{"formula": "simple cubic Sn", "xc": "GGA-PBE", "volume [Å³ per atom]": 29, "measured": "Sn (I41/amd): volume 27.06 Å³/atom (298 K, diffraction)"}
{"formula": "Pd2CuAg", "sg": "C2/m", "xc": "EAM (force field)", "volume [Å³ per atom]": 15}
{"formula": "MgZn3O4", "sg": "Amm2", "xc": "PET-OMAD-S (machine-learned potential)", "volume [Å³ per atom]": 12}
{"formula": "Cs2SnI6 double perovskite", "xc": "r²SCAN", "volume [Å³ per atom]": 46, "measured": "volume 43.67 Å³/atom (293 K, diffraction)"}
{"formula": "Cu2HgSnS4", "sg": "I-4", "xc": "revPBE", "volume [Å³ per atom]": 23}
{"formula": "TiWO5", "sg": "I4mm", "xc": "r²SCAN", "volume [Å³ per atom]": 17}
{"formula": "Si2GeP4", "sg": "P21/m", "xc": "GGA-PBE", "volume [Å³ per atom]": 23}
{"formula": "MoAl5", "sg": "P6322", "case": "ε_[0001] = -1%, uniaxial", "xc": "r²SCAN", "volume [Å³ per atom]": 15, "measured": "unstrained MoAl5 (P6322): volume 15.43 Å³/atom (diffraction)"}
{"formula": "PtAuIn2Ge2", "sg": "R-3m", "case": "+1.6% uniaxial strain along [11-20]", "xc": "SevenNet-l3i5 (machine-learned potential)", "volume [Å³ per atom]": 22}
{"formula": "SrCa3O4", "sg": "C2/m", "xc": "rigid-ion Morse (force field)", "volume [Å³ per atom]": 14}
{"formula": "Rh2Sn", "sg": "Pnma", "xc": "r²SCAN", "volume [Å³ per atom]": 16, "measured": "volume 15.94 Å³/atom (diffraction)"}
{"formula": "PdAu", "sg": "R-3m", "case": "+1% (0001) biaxial strain", "xc": "GGA-PBEsol", "volume [Å³ per atom]": 16}
{"formula": "SnSiO4", "sg": "C2", "case": "pressure: 2 GPa", "xc": "rigid-ion Morse (force field)", "remark": "doubtful: it relaxed to a cell whose proportions differ from the given one's by over 8%", "volume [Å³ per atom]": 18}
{"formula": "LaLuO2S", "sg": "P3m1", "case": "+0.75% biaxial strain in the (0001) plane", "xc": "SevenNet-l3i5 (machine-learned potential)", "volume [Å³ per atom]": 22}
{"formula": "diaspore (HAlO2)", "sg": "Pnma", "xc": "MACE-MPA-0+D3(BJ) (machine-learned potential)", "volume [Å³ per atom]": 7, "measured": "volume 7.38 Å³/atom (diffraction)"}
{"formula": "Ge3Hf3N8", "sg": "R3", "xc": "PET-OMat-S (machine-learned potential)", "volume [Å³ per atom]": 14}
{"formula": "ScRuGe", "sg": "P-62m", "xc": "PET-OMat-S (machine-learned potential)", "volume [Å³ per atom]": 16}
{"formula": "WTi3Si4", "sg": "Pmm2", "case": "ε_[001] = -4.5%, uniaxial", "xc": "GGA-PBE", "volume [Å³ per atom]": 15}
{"formula": "TiWCr2C2", "sg": "P4mm", "case": "+0.75% uniaxial strain along [110]", "xc": "PET-MAD-S 1.6 (machine-learned potential)", "volume [Å³ per atom]": 11}
{"formula": "TiSi", "sg": "Cmmm", "case": "-2.4% (100) biaxial strain", "xc": "GGA-PBEsol", "volume [Å³ per atom]": 14}
{"formula": "MoPBr", "sg": "P-6m2", "case": "pressure: 3 GPa", "xc": "DFT-LDA", "volume [Å³ per atom]": 17}
{"formula": "Ge2SiC", "sg": "P-6m2", "case": "pressure: 2 GPa", "xc": "GFN1-xTB (tight binding)", "remark": "doubtful: it relaxed to a cell whose proportions differ from the given one's by over 8%", "volume [Å³ per atom]": 24}
{"formula": "layered LiTiO2", "xc": "AM05", "volume [Å³ per atom]": 9}
{"formula": "WRuO4", "sg": "Cmmm", "xc": "r²SCAN", "volume [Å³ per atom]": 11}